In the lab, As2S3 (P21/c) shows a formation enthalpy of -91.61 kJ/mol (298 K, fluorine bomb calorimetry). We ran r2SCAN+rVV10 on As₂S₃ in P6₃cm and found that its formation energy is -0.15 eV/atom. We ran r2SCAN meta-GGA on La₇Mg₂N₈ in R3̄m and found that its formation energy is -1.22 eV/atom. When CaLiMg₄Pd in Cmcm is calculated with DFT (PBEsol), the formation energy is -0.28 eV/atom. When Mn₂NTe in Cmcm is calculated with r2SCAN meta-GGA, the formation energy is -0.51 eV/atom. We ran r2SCANh on Al₂Ca₃Cr₃O₁₂ in Ia3̄d and found that its formation energy is -2.82 eV/atom. We ran r2SCAN meta-GGA on N₃₂Sc₃₁ in Pm3̄m and found that its formation energy is -2.06 eV/atom. When LuMoO₃ in Pnma is calculated with r2SCAN+U, the formation energy is -2.92 eV/atom. When GaNi₃Te₂ in P6₃/mmc is calculated with r2SCAN meta-GGA, the formation energy is -0.31 eV/atom. When Bi₄O₁₁Ta₂ in P1̄ is calculated with HSE06 hybrid DFT, the formation energy is -1.93 eV/atom. When Fe3GePo2 in P63/mmc is calculated with r2SCAN meta-GGA, the formation energy is 0.02 eV/atom. When Ge₄Li₃Nb₄RhRu₃ in P4̄3m is calculated with HSE06 hybrid DFT, the formation energy is -0.64 eV/atom. When AgMnSe₂ in Cm is calculated with r2SCAN meta-GGA, the formation energy is -0.50 eV/atom. We ran r2SCAN+rVV10 on BaHg₂Te₄Zn in I4̄2m and found that its formation energy is -0.67 eV/atom. When GaNiTa in Cmcm is calculated with r2SCAN meta-GGA, the formation energy is -0.39 eV/atom. When B₃Ru in P6̄m2 is calculated with r2SCAN meta-GGA, the formation energy is -0.16 eV/atom. When LiMgMn2GeAs in Pmm2 is calculated with r2SCAN meta-GGA, the formation energy is -0.44 eV/atom. When As₃Bi₉Sb₄ in R3̄m is calculated with r2SCAN+rVV10, the formation energy is 0.06 eV/atom. We ran r2SCAN meta-GGA on Cu₅Li₂Zn₅ in P3m1 and found that its formation energy is -0.12 eV/atom. We ran r2SCAN meta-GGA on Ge₃Ni₅Sr₂ in R3̄m and found that its formation energy is -0.44 eV/atom. We ran r2SCAN meta-GGA on HfPd2Ag3 in P4/nmm and found that its formation energy is -0.39 eV/atom. When Al₃La₄ in P6/mmm is calculated with r2SCAN meta-GGA, the formation energy is -0.31 eV/atom. We ran r2SCANh on N₆Ti₂Zn₃Zr in Pna2₁ and found that its formation energy is -1.09 eV/atom. In experiments on Nb2O5 (phase not stated), the formation enthalpy is -1905.8 kJ/mol. When B-Nb₂O₅ is calculated with r2SCAN meta-GGA, the formation energy is -2.89 eV/atom. We ran r2SCAN meta-GGA on SSe in P3₁21 and found that its formation energy is 0.05 eV/atom.